DFT results

Compound	Symmetry	System	Method	Result	expt.
ZrTa$_{2}$N	P4/nmm, #129	-	LAK	N(E) within ~0.2 eV of E$_{F}$ 0.576 states/eV per atom	-
CIN	R3m, #160	P = 4 GPa	r2SCAN+D3(BJ)	cell volume per atom 20 A^3/atom	-
cubic perovskite CsHgF$_{3}$	-	(111) biaxial strain, ε = -3.6%	r²SCAN	unit cell dimension a 4.565 Å; density 6.848 g/cc; average distance from each atom to its closest neighbor 2.453 Å; shortest Cs–neighbor distance in the first coordination shell 3.134 Å; largest Cs–ligand distance in the first coordination shell 3.320 Å; ε$_{zz}$ (z normal to the (111) plane) 4.880 %	unstrained CsHgF3 (Pm-3m): a = 4.57 Å
MgZn$_{2}$Te$_{3}$	P3m1, #156	-	PET-MAD-S 1.6 (machine-learned potential)	formation energy per atom -0.7 eV atom⁻¹	-
PbSe	F-43m, #216	-	GGA-PBEsol	largest normal-mode wavenumber at the simulation cell's Brillouin-zone center 135.6 cm^-1	-
MgAgSb	P6$_{3}$mc, #186	-	r²SCAN	density 6.209 g/cc; average distance from each atom to its closest neighbor 2.818 Å; unit cell dimension a 4.538 Å; c 7.615 Å; average nearest-neighbor distance at the 14-coordinate Mg site 3.346 Å	-
Lu3HfPd4	Cm	-	PET-OMat-S (machine-learned potential)	cell volume per atom 20 A^3/atom	-
ordered GaP$_{0.6}$Sb$_{0.4}$	R3m, #160	-	optB88-vdW	cell volume per atom 25 A^3/atom	-
ordered Hg$_{0.5}$Zn$_{0.5}$SnTe$_{2}$	C2/m, #12	-	HSE	calculated band-gap energy 0.0 eV	-
NbMoNiAl	F-43m, #216	-	PET-OMat-S (machine-learned potential)	formation energy per atom -0.1 eV atom⁻¹	-
LiZnAs	P6$_{3}$/mmc, #194	-	PET-OMAD-S (machine-learned potential)	B$_{0}$ 54 GPa	-
TaSnSe2	P-6m2	-	PET-MAD-S 1.6 (machine-learned potential)	cell volume per atom 24 A^3/atom	-